DFT results

Rb2AgPS4 [P-1, no. 2], (001)-oriented surface, 10.1 Å thin film; HSEsol; calculated band gap: 3.35 eV [observed: bulk Rb2AgPS4 (P-1): band gap 2.6 eV (298 K, diffuse reflectance)]
SbP (antimony monophosphide) [R3m, no. 160], atomically thin sheet, number of layers: 3; HSE06+D3(BJ); calculated band gap: 0.00 eV
IrAs3 [Im-3], Ru substituting for Ir, 1 in 8; DFT (PBEsol); substitution energy: 0.75 eV
ordered CdS0.75Se0.25 [R3m, no. 160], Hg on the Cd site (site 1 of 8), 1 of 24 replaced; HSE06 hybrid DFT; lattice constant a: 4.206 Å; lattice constant c: 82.53 Å; mean distance from the doped site to its 4 nearest neighbours: 2.575 Å; change in volume per atom: 0.076 %